First-principles data

Q: What does vdW-DF2 give for InNbO₄ [P2/c]?
A: The average volume per atom is 13.0 Å³ per atom.
Measurements on it find a volume of 11.96 Å³/atom (diffraction).

Q: What does r2SCAN+U+rVV10 with independent particles and HSE06's gap give for CdCl2-type NiI2 [R-3m] (on the r2SCAN+U+rVV10 structure)?
A: The ε∞ is 5.69.